Simulation summary

With HSE06, we obtain for B7N5P2 (space group I-4m2, tetragonal) (at a pressure of 20 GPa) a computed bandgap energy of 1.30 eV.
With r2SCAN+SOC, we obtain for Sn2GeSi (space group P-6m2) an average volume per atom of 27.9 Å3/atom.
Calculations on GaAl5N5Sb (space group R3, rhombohedral) with LDA yield an average volume per atom of 12.5 Å3/atom.
With HSEsol, we obtain for Zr2Sb (space group P4/nmm, tetragonal) a computed bandgap energy of 0.00 eV.
Calculations on TiMoN (space group P4/nmm, tetragonal) with PET-OMat-S (machine-learned potential) (remark: without LO-TO splitting) yield a maximum zone-center phonon frequency (no LO-TO splitting) of 614 cm⁻¹.
Calculations on CdHgZn2Se3Te (space group P1, triclinic) with LDA yield a polycrystalline shear modulus in the Voigt-Reuss-Hill approximation of 21.69 GPa, a VRH Young's modulus of 58.04 GPa, a frequency of the highest optical mode at Γ in the computed cell of 226.3 cm⁻¹, a Poisson's ratio (Hill) of 0.338, a speed of sound (longitudinal, polycrystalline) of 3.703 km s⁻¹ and a polycrystalline shear wave velocity of 1.831 km s⁻¹.
Calculations on InGaAlN3 (space group P3m1, trigonal) ((11-20)-plane biaxial strain: -1%) with B1WC yield a computed smallest valence-to-conduction band gap at the same k-point of 1.945 eV.
With r2SCAN, we obtain for Cs2Rb6TeSe3 (space group Fmm2, orthorhombic) a ΔH_f of -1.25 eV per atom.
With r2SCAN+D3(BJ), we obtain for Li5H4F (space group R-3m, rhombohedral) (remark: without LO-TO splitting) a maximum zone-center phonon frequency (no LO-TO splitting) of 1181 cm⁻¹.
With vdW-DF-cx, we obtain for Cu2GeS3 (space group Imm2) a D(E) averaged from about 0.2 eV below to about 0.2 eV above E_F of 0.086 states/eV per atom.
With LDA, we obtain for In2Ga2Se3Te (space group Cm, monoclinic) ((100)-plane biaxial strain: +2%) a strain energy of 5.606 meV/atom and an average of the two in-plane principal stresses (tension taken as positive) of 1.608 GPa.
With SOGGA, we obtain for EuAgSeF (space group P4/nmm, tetragonal) an average volume per atom of 18.4 Å3/atom. In experiments on EuAgSeF (P4/nmm), the volume is 19.89 Å³/atom (293 K, diffraction).
Calculations on AlNb2Mo3 (space group Cmmm, orthorhombic) with PBEsol yield an average volume per atom of 15.9 Å3/atom.
Calculations on Cd2La2CuAgP4 (space group Cm, monoclinic) with WC (remark: doubtful: the gap is so narrow that the bands may be inverted) yield an electron band mass of 0.29 m₀.
Calculations on CsRbK2Zn2O4 (space group Amm2, orthorhombic) with PBEsol yield a bulk elastic modulus of 29 GPa.
Calculations on YRhC2 (space group Amm2, orthorhombic) with LDA yield a D(E) averaged from about 0.2 eV below to about 0.2 eV above E_F of 0.206 states/eV per atom.